DFT results

With PBE0-1/3, we obtain for BaB2ZrS3O3 [P1, No. 1] a bulk modulus B of 54 GPa.
Calculations on PbGaAlSe4 [P4/nbm, No. 125] with PBEsol yield an average volume per atom of 25.5 Å3/atom.
With r2SCANh, we obtain for Hg2Zn3Se4Te [R3m, No. 160] (pressurized to 6 GPa) a theoretical E_gap of 0.80 eV.
Calculations on SnSe [P21/m, No. 11] (pressurized to 1.5 GPa) with LDA yield a wavenumber of the lowest-lying optical phonon at the Brillouin zone centre (negative if imaginary) of 39.27 cm⁻¹.
Calculations on Cs3Au2Br [Immm, No. 71] (pressurized to 4 GPa) with HSE06 yield a theoretical E_gap of 2.20 eV.
With BEEF-vdW, we obtain for wurtzite InAs [P63mc, No. 186] ((0001) biaxial strain, ε = -3%) an average volume per atom of 28.9 Å3/atom. Experimentally, unstrained InAs (F-43m) has a volume of 27.79 Å³/atom (diffraction).
With HSE12, we obtain for YCuSTe [R-3m, No. 166] a theoretical E_gap of 2.26 eV.
With SG4, we obtain for Y3PtAl3Si2 [P-62m, No. 189] an average volume per atom of 18.9 Å3/atom.